First-principles data

crystal; symmetry; system; experiment; method; mean atomic volume [Å³/atom]
Si3C2Ge; Cmc2_1; at 16 GPa; -; GGA-PBEsol; 11.9
CoPtAl2; Fm-3m; -; -; r²SCAN; 13.1
KScTi2O6; Pmm2; -; -; SevenNet-l3i5 (machine-learned potential); 12.9
RhPd; P4/mmm; -3.6% uniaxial strain along [110]; -; GGA-PBEsol; 13.9
Sc2BN3; P6_3mc; -; -; GGA-PBEsol; 11.6
PtSeTe; P3m1; at 3 GPa; -; rVV10; 22.9
Ti3NbCo12; Cmmm; -1.5% biaxial strain in the (010) plane; -; GGA-PBEsol; 10.8
AgGaSSe; I2_12_12_1; -; -; SevenNet-0 (machine-learned potential); 23.9
HfVSi2; Pmn2_1; -; -; PET-OMat-S (machine-learned potential); 15.1
SnGe9Si6; P3m1; -1.2% biaxial strain in the (0001) plane; -; CHGNet 0.3.0 (machine-learned potential); 22.9
CaAu2O4; I41/a; -; volume = 12.86 Å³/atom (diffraction); GGA-PBEsol; 13.0
ZnSn3O4; P4mm; at 3 GPa; -; rVV10; 16.6
PbNi3SnS2; R-3m; +1.2% biaxial strain in the (0001) plane; -; GGA-PBE; 17.7
Ru2GeSi; P2_1/m; -; -; GGA-PBE; 14.4
KCaCO3F; P-6m2; +2% biaxial strain in the (0001) plane; unstrained KCaCO3F (P-6m2): volume = 14.32 Å³/atom (293 K, diffraction); PET-MAD-S 1.6 (machine-learned potential); 14.7
GdTaP2Cl2; R-3m; -; -; GGA-PBE; 22.0
La6ZnGeC2; P4/mmm; -; -; PBE+D3; 27.3
tetragonal ZrO2; -; +1.5% biaxial strain in the (001) plane; unstrained ZrO2 (P42/nmc): volume = 11.13 Å³/atom (diffraction); PET-MAD-S 1.6 (machine-learned potential); 11.6
fluorite-type Al2Cu; Fm-3m; +3% biaxial strain in the (001) plane; unstrained Al2Cu (I4/mcm): volume = 14.96 Å³/atom (diffraction); PET-OMat-S (machine-learned potential); 16.6
Sc4Al3N7; R-3m; -2% biaxial strain in the (0001) plane; -; GGA-PBEsol; 9.6
PtNiSi; F-43m; -; -; DFT-LDA; 14.0
B1 SrTe; -; -; -; SevenNet-0 (machine-learned potential); 38.1
BiNb2SbS4; P-3m1; -1% biaxial strain in the (0001) plane; -; PET-OMat-S (machine-learned potential); 21.3
Hf2Au; I4/mmm; +1.5% biaxial strain in the (001) plane; unstrained Hf2Au (I4/mmm): volume = 20.19 Å³/atom (diffraction); PET-MAD-S 1.6 (machine-learned potential); 20.4
Ta8CN7; Pm; -3% uniaxial strain along [100]; -; PET-MAD-S 1.6 (machine-learned potential); 13.1
Ba2TiSnO6; Fm-3m; at 9 GPa; -; r2SCAN+rVV10; 12.7
Co3PtSi8; Pmmm; -; -; DFT-LDA; 13.1
PbFCl-type CaFBr; P4/nmm; -; -; PET-MAD-S 1.6 (machine-learned potential); 20.2
zinc-blende InN; -; -; InN (P63mc): volume = 15.39 Å³/atom (diffraction); rev-vdW-DF2; 16.2
Ge3Si5; Amm2; -2% biaxial strain in the (100) plane; -; GGA-PBEsol; 20.4
L10 CuNi; -; +3% uniaxial strain along [100]; -; MEAM (force field); 11.5
InGa2AlSb4; R3m; -3% biaxial strain in the (0001) plane; -; PET-MAD-S 1.6 (machine-learned potential); 29.2